{"formula": "B4P3As", "sg": "P3m1", "case": "(11-20)-oriented surface, t_film = 6.5 Å", "xc": "r2SCAN", "calculated smallest direct gap [eV]": 1.700}
{"formula": "V2HfCaO8", "sg": "I-4m2", "case": "(100)-oriented surface, t_film = 3.5 Å", "xc": "HSE06", "calculated smallest direct gap [eV]": 4.365}
{"formula": "alpha-rubidium telluride", "sg": "Pnma", "xc": "HSE12s+SOC", "calculated smallest direct gap [eV]": 2.331}
{"formula": "SnPb2STe2", "sg": "P-3m1", "xc": "vdW-DF2", "calculated smallest direct gap [eV]": 0.571}
{"formula": "Ag2SnSe3", "sg": "Imm2", "case": "(010) surface, 12.6 Å film", "xc": "HSE06", "remark": "doubtful", "calculated smallest direct gap [eV]": 0.406}
{"formula": "Fr4RbBr5", "sg": "Immm", "case": "(100) surface, 7.7 Å film", "xc": "HSE06", "calculated smallest direct gap [eV]": 4.266}
{"formula": "BeZnS2", "sg": "Pna21", "case": "(100) surface, 12.4 Å film", "xc": "HISS", "calculated smallest direct gap [eV]": 4.840}
{"formula": "Cd2PbSeTe2", "sg": "Cm", "case": "(010)-oriented surface, t_film = 4.5 Å", "xc": "HSE06", "calculated smallest direct gap [eV]": 2.598}
{"formula": "ZrLa2CaO6", "sg": "P2_1/c", "case": "(010)-oriented surface, t_film = 6.0 Å", "xc": "PBEsol", "calculated smallest direct gap [eV]": 3.358}
{"formula": "HgSe", "sg": "Pmn21", "xc": "HSE06", "calculated smallest direct gap [eV]": 0.717, "experiment": "HgSe (F-43m): band gap 0.0 eV (zero-gap material)"}
{"formula": "ordered GaP0.6As0.4", "sg": "C2", "case": "(100)-oriented surface, t_film = 8.7 Å", "xc": "HSE06@PBE", "calculated smallest direct gap [eV]": 1.687, "experiment": "GaP0.6As0.4 (alloy, F-43m): smallest direct gap 2.16 eV (polycrystal, 1e+17 carriers per cm³, 300 K, electroreflectance)"}
{"formula": "Nb3TeI7", "sg": "P3m1", "case": "sheet, 2 layers", "xc": "r2SCAN+D3(BJ)", "calculated smallest direct gap [eV]": 0.232}
{"formula": "SnHfS4", "sg": "P2_1/m", "case": "sheet, layer number N = 1", "xc": "HSE12", "calculated smallest direct gap [eV]": 2.822}
{"formula": "Ag2SiS3", "sg": "Cmc2_1", "case": "(100)-oriented surface, t_film = 5.7 Å", "xc": "HSE12s", "calculated smallest direct gap [eV]": 3.416}
{"formula": "Ca2PF", "sg": "Pmmn", "case": "(010)-oriented surface, t_film = 10.6 Å", "xc": "HSE12", "calculated smallest direct gap [eV]": 0.667}
{"formula": "ordered W0.5Mo0.5S1.5Te0.5", "sg": "Pm", "case": "sheet, layer number N = 1", "xc": "GW (G0W0 from PBE)", "calculated smallest direct gap [eV]": 2.316}
{"formula": "TaAgSrS4", "sg": "P2_1/m", "xc": "HSE06", "remark": "doubtful: it relaxed to a cell whose proportions differ from the given one's by over 8%", "calculated smallest direct gap [eV]": 3.334}
{"formula": "α-gallium oxide", "sg": "R-3c", "case": "(11-20)-oriented surface, t_film = 5.0 Å", "xc": "HSE06", "calculated smallest direct gap [eV]": 3.273, "experiment": "bulk Ga2O3 (corundum, R-3c): smallest direct gap 5.32 eV"}
{"formula": "ordered In0.25Al0.75As0.5Sb0.5", "sg": "P3m1", "xc": "HSE06", "calculated smallest direct gap [eV]": 0.411, "hole mass (harmonic mean over directions) [m_e]": 0.208}
{"formula": "ordered In0.6Al0.4P0.6Sb0.4", "sg": "Cm", "xc": "HSE06", "calculated smallest direct gap [eV]": 1.186}
{"formula": "ordered Ga0.25Al0.75As0.5Sb0.5", "sg": "P3m1", "case": "(11-20)-oriented surface, t_film = 4.2 Å", "xc": "MS1", "calculated smallest direct gap [eV]": 1.975}
{"formula": "MgLiCl2Br", "sg": "P2_1/m", "case": "(100)-oriented surface, t_film = 12.5 Å", "xc": "SG4", "calculated smallest direct gap [eV]": 4.859}
{"formula": "ordered PbSe0.5Te0.5", "sg": "Pmn2_1", "case": "(100)-oriented surface, t_film = 11.1 Å", "xc": "HSE06", "remark": "doubtful: the cells may differ in a second way, such as a distortion that only some of them made, so their differences needn't come from the stated change", "calculated smallest direct gap [eV]": 1.229, "experiment": "bulk PbSe0.5Te0.5 (alloy, Fm-3m): band gap 0.3 eV (300 K, optical gap)"}
{"formula": "SnCd2Br6", "sg": "C2/m", "case": "sheet, 2 layers thick", "xc": "HSE06+D3", "calculated smallest direct gap [eV]": 3.485}